First-principles data

ordered MoSSe$_{0.5}$Te$_{0.5}$ (space group P3m1), neutral Mo-on-Te antisite (Mo$_{\mathrm{Te}}$), 24-atom simulation cell | PBEsol | total spin magnetic moment of the cell: 1.999 μB | maximum site-projected spin moment: 1.469 μB
CrVO4-type PVO$_{4}$ (space group Cmcm) | PBE (remark: not the ground state) | total magnetic moment per atom: 0.3 μB per atom
GeSi3 (space group R3m), Ga substituting for Ge (site 2 of 4), 1 in 12 | PBEsol | calculated E$_{gap}$ (HOMO-LUMO): 0.000 eV
Pb$_{3}$La$_{5}$ (space group P6$_{3}$/mcm), Sr on the La site (Sr$_{\mathrm{La}}$) (8-fold site), 1/20 substitution | PBE | ΔE$_{sub}$: 0.2 eV
Al$_{2}$In$_{4}$B$_{2}$Sb$_{3}$As$_{5}$ (space group Amm2) | r2SCAN | average volume per atom: 25 Å^3/atom
PtRh (space group R$\bar{3}$m), (11$\bar{2}$0) face, 6.8 Å slab | PBEsol | surface formation energy: 2.5 J/m2
GeSb$_{2}$Se$_{4}$, isolated sheet | PBE (remark: doubtful) | electron affinity (EA): 4.7 eV
Cd4TeSe2S (space group P-42m) | PBEsol | electron band mass: 0.05 mₑ
cubic AlN (space group F$\bar{4}$3m), (110) face, 9.3 Å slab | r2SCAN+rVV10 (remark: doubtful: it includes the strain energy of another functional's geometry) | surface formation energy: 2.7 J/m2
tetragonal HfO$_{2}$, (101) face, 11.7 Å slab | PBEsol | surface formation energy: 1.2 J/m2
CdS (space group I4/mmm), Al on the Cd site (Al$_{\mathrm{Cd}}$), +3% (001) epitaxial strain, dopant fraction 1/16 | WC (remark: doubtful: it includes the strain energy of another functional's geometry) | ΔE$_{sub}$: -1.1 eV
GaS, isolated sheet | PBE | lattice parameter along the a axis: 3.642 Å | average distance from each atom to its closest neighbor: 2.371 Å | thickness t measured between outermost atomic centres: 4.671 Å | S–neighbour distance averaged over the 3 closest atoms: 2.371 Å
Hg$_{2}$CdTe$_{3}$ (space group Imm2) | PBE (remark: doubtful: it includes the strain energy of another functional's geometry) | enthalpy of formation: -0.2 eV atom⁻¹
Li16Nb2N8O (space group R-3) | revTPSS | calculated largest energy gap near the Fermi level: 3.420 eV | calculated E$_{gap}$ (HOMO-LUMO): 3.420 eV
ScInAl2N4 (space group Imma), (110) surface, 4.3 Å film | MACE-MPA-0 (machine-learned potential) | surface formation energy: 0.8 J/m2
ordered AlP$_{0.8}$As$_{0.2}$ (space group R3m) | SevenNet-l3i5 (machine-learned potential) | C44: 34.00 GPa | VRH Poisson's ratio: 0.295 | Vickers hardness (empirical model): 5.940 GPa | polycrystalline longitudinal sound velocity: 7.206 km/s | speed of sound (shear waves, polycrystal): 3.886 km/s | Debye temperature from elastic constants: 466.1 K
fluorite-type CoSi$_{2}$ (space group Fm$\bar{3}$m), Al on the Co site (Al$_{\mathrm{Co}}$), 1/8 substitution | PBEsol | ΔE$_{sub}$: 2.8 eV
GeSi$_{2}$ (space group I$\bar{4}$m2) | PET-OMAD-S (machine-learned potential) | average volume per atom: 21 Å^3/atom
SnFe$_{3}$ (space group P6$_{3}$/mmc), (0001) face, 4.3 Å slab | PBEsol | work function: 4.6 eV
fluorite CdF2 (space group Fm-3m), (110) surface, 21.0 Å film | LDA (remark: doubtful: it includes the strain energy of another functional's geometry) | surface formation energy: 0.8 J/m2
PbCa$_{2}$F$_{6}$ (space group P$\bar{3}$m1), (10$\bar{1}$0) face, 7.0 Å slab | PBE | ionization potential (IP): 7.0 eV
Bi2Sb2SeTe5 (space group Cm) | PBE+D3(BJ) | calculated E$_{gap}$ (HOMO-LUMO): 0.100 eV
L10 ZnPt | PBE | lattice parameter along the a axis: 2.875 Å | lattice parameter c: 3.539 Å | density: 14.79 g/cm3 | average distance from each atom to its closest neighbor: 2.695 Å | shortest nearest-neighbor distance: 2.695 Å [expt.: a = 2.864, c = 3.51 Å (diffraction)]
MoO$_{3}$-II, isolated sheet, 1-layer | rev-vdW-DF2 | direction-averaged hole mass m$_{h}$ (harmonic mean): 1.191 mₑ
ZrPt2Se3Te3 (space group Cm), sheet, 2 layers | LDA (remark: doubtful) | electron affinity (EA): 4.6 eV
NaCl-type LaAs, (001) face, 15.5 Å slab | r2SCAN (remark: doubtful: so small a gap may close between the k-points) | calculated bandgap energy: 0.1 eV
InSc$_{2}$N$_{3}$ (space group P$\bar{3}$m1), (10$\bar{1}$0) face, 8.4 Å slab | rev-vdW-DF2 | calculated bandgap energy: 0.2 eV
VNbSnS$_{6}$ (space group Cm), isolated sheet, 1-layer | PBE | calculated bandgap energy: 0.0 eV
Zr$_{2}$HfSeS$_{5}$, isolated sheet | PBE (remark: doubtful: it includes the strain energy of another functional's geometry) | mixing energy relative to isostructural Hf$_{3}$SeS$_{5}$ and Zr$_{3}$SeS$_{5}$ sheets: 0.411 meV atom⁻¹
α-Zr (space group P6$_{3}$/mmc), (0001) face, 15.4 Å slab | PBEsol | surface formation energy: 1.8 J/m2 [expt.: Zr (α (hcp), P63/mmc): mean surface energy = 1.9 J/m²]
CuAuNa$_{4}$P$_{2}$ (space group C2/m), neutral Au-on-P antisite (Au$_{\mathrm{P}}$), 32-atom simulation cell | PBE | calculated E$_{gap}$ (HOMO-LUMO): 0.000 eV
YSc2Al2N5 (space group C2/m), neutral Sc vacancy, 30-atom cell | PBE (remark: doubtful) | total spin magnetic moment of the cell: 1.013 μB